Computed values

| formula | symmetry | case | method | remark | result | measured |
|---|---|---|---|---|---|---|
| rhombohedral GaAl$_4$As$_5$ | R3m, #160 | - | r²SCAN | doubtful | lattice thermal conductivity along the c axis at 300 K 33.06 W/(m K) | - |
| hexagonal Cs$_2$Be$_2$PAs | P$\bar{6}$m2, #187 | - | GGA-PBEsol | doubtful: two programs disagree under PBEsol | lattice thermal conductivity along the c axis at 300 K 2.386 W/(m K) | - |
| trigonal Ge$_3$Si$_5$C$_8$ | P3m1, #156 | - | GGA-PBEsol | doubtful | lattice thermal conductivity along the c axis at 300 K 95.20 W/(m K) | - |
| 1T-SnS$_2$ | - | - | r2SCAN+D3(BJ) | doubtful: two programs disagree under rev-vdW-DF2 | lattice thermal conductivity along the c axis at 300 K 2.325 W/(m K) | SnS2 (P-3m1): thermal conductivity = 3.45 W/(m K) (nanostructure, 16 nm, in the basal plane, 295 K, microfabricated thermoelectric measurement platform) |
| rhombohedral Mg$_2$HgZnS$_4$ | R3m, #160 | - | GGA-PBEsol | doubtful: two programs disagree under PBEsol | lattice thermal conductivity along the c axis at 300 K 1.016 W/(m K) | - |
| trigonal CdZn$_2$O$_3$ | P3m1, #156 | - | r²SCAN | doubtful | lattice thermal conductivity along the c axis at 300 K 4.917 W/(m K) | - |
| rhombohedral In$_7$PAs$_4$Sb$_2$ | R3m, #160 | - | GGA-PBEsol | doubtful | lattice thermal conductivity along the c axis at 300 K 7.027 W/(m K) | - |
| InAl3P4 | R3m | - | GGA-PBEsol | doubtful | lattice thermal conductivity along the c axis at 300 K 13.17 W/(m K) | - |
| AlB2N2P | I-4m2 | at 5 GPa | r²SCAN | doubtful: two programs disagree under PBEsol | lattice thermal conductivity along the c axis at 300 K 50.68 W/(m K) | - |
| Ga3B2As4Sb | R3m | - | r²SCAN | doubtful | lattice thermal conductivity along the c axis at 300 K 19.49 W/(m K) | - |
| tetragonal Ga$_2$SiTe | I$\bar{4}$2d, #122 | - | r²SCAN | doubtful: two programs disagree under PBEsol | lattice thermal conductivity along the c axis at 300 K 11.90 W/(m K); mean lattice thermal conductivity at 300 K with a single isotope of each element 12.32 W/(m K) | - |
| rhombohedral Ga$_2$Al$_2$BAs$_5$ | R3m, #160 | - | r²SCAN | doubtful | lattice thermal conductivity along the c axis at 300 K 13.54 W/(m K) | - |
| MgZnO2 | P4/nmm | at 4.5 GPa | r²SCAN | doubtful: two programs disagree under PBEsol | lattice thermal conductivity along the c axis at 300 K 15.02 W/(m K) | - |
| Ga7P2As3Sb2 | R3m | - | r²SCAN | doubtful | lattice thermal conductivity along the c axis at 300 K 13.13 W/(m K) | - |
| tetragonal BaZnAsF | P4/nmm, #129 | - | r²SCAN | doubtful | lattice thermal conductivity along the c axis at 300 K 3.627 W/(m K) | - |
| tetragonal BeAu$_2$SiTe$_4$ | I$\bar{4}$, #82 | - | r²SCAN | doubtful: two programs disagree under PBEsol | lattice thermal conductivity along the c axis at 300 K 0.371 W/(m K) | - |
| rhombohedral CuGePS | R3m, #160 | - | r²SCAN | doubtful | lattice thermal conductivity along the c axis at 300 K 16.46 W/(m K) | - |
| tetragonal MgGa$_2$SiN$_4$ | I$\bar{4}$2m, #121 | - | r²SCAN | doubtful: two programs disagree under PBEsol | lattice thermal conductivity along the c axis at 300 K 79.68 W/(m K) | - |
| CdHgO2 | R-3m | - | GGA-PBEsol | doubtful | lattice thermal conductivity along the c axis at 300 K 12.88 W/(m K) | - |
| trigonal Mg$_2$CdO$_3$ | P$\bar{3}$m1, #164 | -0.8% biaxial strain in the (10-10) plane | GGA-PBEsol | doubtful | lattice thermal conductivity along the c axis at 300 K 7.665 W/(m K) | - |
| tetragonal AgIn$_3$As$_2$Se$_2$ | P$\bar{4}$m2, #115 | - | GGA-PBEsol | doubtful | lattice thermal conductivity along the c axis at 300 K 1.670 W/(m K) | - |
| MgCN2 | R-3m | -2% uniaxial strain along [11-20] | r²SCAN | doubtful | lattice thermal conductivity along the c axis at 300 K 32.07 W/(m K) | - |
| 1T-SnSe$_2$ | - | at 2 GPa | r2SCAN+D3(BJ) | doubtful | lattice thermal conductivity along the c axis at 300 K 2.497 W/(m K) | SnSe2 (P-3m1) at ambient pressure: thermal conductivity = 0.9 W/(m K) (single crystal, along c, 300 K, laser flash) |
| tetragonal Y$_2$O$_2$Te | I4/mmm, #139 | at 10 GPa | r²SCAN | doubtful | lattice thermal conductivity along the c axis at 300 K 8.399 W/(m K) | - |